[WC] Ba3W2O9 (barium tungsten oxide) (space group R-3c, No. 167): calculated widest gap near the Fermi level = 3.515 eV, calculated gap between filled and empty levels = 3.515 eV
[hybrid DFT (HSE06)] Zn3V2O8 (space group Cmce), C substituting for Zn (site 2 of 2), 1 in 6 (remark: doubtful): calculated widest gap near the Fermi level = 2.514 eV; vs lab value: undoped Zn3V2O8 (Cmce): band gap = 2.96 eV (powder, UV-vis absorption edge with integrating sphere)
[DFT (LDA)] MgHgZn2Se4 (magnesium mercury zinc selenide) (space group Cm, No. 8): calculated widest gap near the Fermi level = 0.497 eV, calculated gap between filled and empty levels = 0.497 eV
[hybrid DFT (HSE06)] Ga2Al3N5 (space group Imm2): calculated widest gap near the Fermi level = 4.383 eV, calculated gap between filled and empty levels = 4.383 eV; vs lab value: Ga2Al3N5 (alloy, P63mc): band gap = 5.0 eV (film, 10 K, band-edge photoluminescence peak)
[hybrid DFT (HSE06)] Rb5AgSb2 (rubidium silver antimonide) (space group R-3m, No. 166), neutral Rb-on-Ag antisite defect (RbAg), simulation box of 32 atoms (remark: doubtful): calculated widest gap near the Fermi level = 0.967 eV
[DD-RSH-CAM] Zn5S2Se3 (space group Cm, No. 8), Cu substitutional on Zn (CuZn) (site 3 of 3), 1 out of 15 (remark: doubtful: the run may have ended in a false, metastable or unconverged electronic or spin state): calculated widest gap near the Fermi level = 2.412 eV, calculated gap between filled and empty levels = 0.000 eV, net spin moment of the cell = 0.000 μB, largest spin moment on one atom = 0.028 μB; vs lab value: ZnS0.4Se0.6 (alloy, F-43m): band gap = 2.83 eV (film, optical transmittance)
[RS-DDH] Cu2CdSiS2Se2 (space group C2, No. 5), Sb substitutional on Cd (SbCd), 1 out of 4 (remark: doubtful: the k-mesh, or the interpolation on it, may be too coarse): calculated widest gap near the Fermi level = 0.406 eV, net spin moment of the cell = 0.500 μB, largest spin moment on one atom = 0.151 μB
[DFT-PBEsol] Ga7PAs6 (space group Cm): calculated widest gap near the Fermi level = 0.598 eV, calculated gap between filled and empty levels = 0.598 eV